Computed values

Q: What does DFT (r2SCAN) give for Sc3Zr5N8 (R-3m)?
A: The mean atomic volume is 11.8 Å³/atom.

Task: estimate the DFT (r2SCAN) result for RbNaO (P4/nmm).
Answer: mean atomic volume 17.8 Å³/atom

Task: estimate the DFT (r2SCAN) result for Gd2Hf2O5S2 (I4/mmm).
Answer: mean atomic volume 16.7 Å³/atom

Task: estimate the DFT (r2SCAN) result for Bi(SO4)F (C2/m).
Answer: mean atomic volume 14.7 Å³/atom

Task: estimate the DFT (r2SCAN) result for Na2Cu2ZrS4 (C2/m).
Answer: mean atomic volume 18.5 Å³/atom

Task: estimate the r2SCAN+rVV10 result for Bi2OS2 (C2/m).
Answer: mean atomic volume 23.3 Å³/atom

In experiments on Th(SO4)(OH)2 (Pnma), the volume is 12.45 Å³/atom (100 K, diffraction).
Task: estimate the DFT (r2SCAN) result for Th(SO4)(OH)2 (Pnma).
Answer: mean atomic volume 12.7 Å³/atom

In the lab, TaS2 (Fmm2) shows a volume of 35.06 Å³/atom (diffraction).
Q: What does r2SCAN+rVV10 give for 6R-TaS2 (R3m)?
A: The mean atomic volume is 19.4 Å³/atom.

Q: What does r2SCAN+rVV10 give for CaSc2Se4 (P2/m)?
A: The mean atomic volume is 25.1 Å³/atom.

In the lab, Sr6Fe(CN2)2N3 (P21212) shows a volume of 17.62 Å³/atom (295 K, diffraction).
Task: estimate the DFT (r2SCAN) result for Sr6Fe(CN2)2N3 (P21212).
Answer: mean atomic volume 17.6 Å³/atom

Experimentally, AlAsO4 (P3121) has a volume of 13.66 Å³/atom (diffraction).
Task: estimate the DFT (r2SCAN) result for AlAsO4 (I-4).
Answer: mean atomic volume 16.3 Å³/atom

As measured, CuGaO2 (R-3m) has a volume of 11.32 Å³/atom (diffraction).
Task: estimate the DFT (r2SCAN) result for 2H-CuGaO2 (P63/mmc).
Answer: mean atomic volume 10.9 Å³/atom